{"compound": "chalcopyrite LiAlTe2", "system": "(101) slab", "method": "DD-RSH-CAM, as a correction to r²SCAN", "depth of the DD-RSH-CAM conduction band minimum below the vacuum level [eV]": 2.58, "DD-RSH-CAM ionization potential of the most stable surface [eV]": 6.18}
{"compound": "wurtzite CdS", "system": "(10-10) slab", "method": "DD-RSH-CAM, as a correction to r²SCAN+rVV10", "depth of the DD-RSH-CAM conduction band minimum below the vacuum level [eV]": 4.25, "DD-RSH-CAM ionization potential of the most stable surface [eV]": 7.12, "expt.": "CdS (P63mc): electron affinity 4.8 eV (single crystal, photoemission), ionisation energy 7.26 eV (photoemission)"}
{"compound": "ilmenite-type TlSbO3", "space_group": "R-3", "system": "(0001) surface", "method": "DD-RSH-CAM, as a correction to r²SCAN+rVV10", "depth of the DD-RSH-CAM conduction band minimum below the vacuum level [eV]": 1.85, "DD-RSH-CAM ionization potential of the most stable surface [eV]": 5.83}
{"compound": "MgAl2SiN4", "space_group": "I-42m", "system": "(110) slab", "method": "DD-RSH-CAM, as a correction to r²SCAN", "remark": "from the mean of two faces 0.8 eV apart", "depth of the DD-RSH-CAM conduction band minimum below the vacuum level [eV]": 1.73, "DD-RSH-CAM ionization potential of the most stable surface [eV]": 7.22}
{"compound": "CuAu-I ordered InGaAs2", "space_group": "P-4m2", "system": "(100) surface", "method": "DD-RSH-CAM, as a correction to r²SCAN+rVV10", "depth of the DD-RSH-CAM conduction band minimum below the vacuum level [eV]": 4.35, "DD-RSH-CAM ionization potential of the most stable surface [eV]": 5.15}
{"compound": "ZnGa2GeN4", "space_group": "I-42m", "system": "(110) slab", "method": "DD-RSH-CAM, as a correction to r²SCAN+rVV10", "depth of the DD-RSH-CAM conduction band minimum below the vacuum level [eV]": 3.45, "DD-RSH-CAM ionization potential of the most stable surface [eV]": 6.94}
{"compound": "Cd5TeS4", "space_group": "I-4m2", "system": "(100) surface", "method": "DD-RSH-CAM, as a correction to r²SCAN", "depth of the DD-RSH-CAM conduction band minimum below the vacuum level [eV]": 4.41, "DD-RSH-CAM ionization potential of the most stable surface [eV]": 6.10}
{"compound": "Pb5Bi2Te8 (lead bismuth telluride)", "space_group": "P-3m1", "system": "(0001) slab", "method": "DD-RSH-CAM, as a correction to r²SCAN", "depth of the DD-RSH-CAM conduction band minimum below the vacuum level [eV]": 4.32, "DD-RSH-CAM ionization potential of the most stable surface [eV]": 5.18}
{"compound": "ordered MgTe0.25Se0.75", "space_group": "R3m", "system": "(10-116) slab", "method": "DD-RSH-CAM, as a correction to r²SCAN", "depth of the DD-RSH-CAM conduction band minimum below the vacuum level [eV]": 3.05, "DD-RSH-CAM ionization potential of the most stable surface [eV]": 6.27}
{"compound": "InGa7N8", "space_group": "Cm", "system": "(001) surface", "method": "DD-RSH-CAM, as a correction to r²SCAN+rVV10", "remark": "from the mean of two faces 0.7 eV apart", "depth of the DD-RSH-CAM conduction band minimum below the vacuum level [eV]": 3.26, "DD-RSH-CAM ionization potential of the most stable surface [eV]": 6.37}
{"compound": "RbSnF3 (rubidium tin fluoride)", "space_group": "R-3", "system": "(0001) slab", "method": "DD-RSH-CAM, as a correction to r²SCAN+rVV10", "remark": "about 0.8 eV less on a face of like energy", "depth of the DD-RSH-CAM conduction band minimum below the vacuum level [eV]": -0.13, "DD-RSH-CAM ionization potential of the most stable surface [eV]": 6.81}
{"compound": "MgCdGe2P4", "space_group": "I-4", "system": "(110) surface", "method": "DD-RSH-CAM, as a correction to r²SCAN", "depth of the DD-RSH-CAM conduction band minimum below the vacuum level [eV]": 3.51, "DD-RSH-CAM ionization potential of the most stable surface [eV]": 5.75}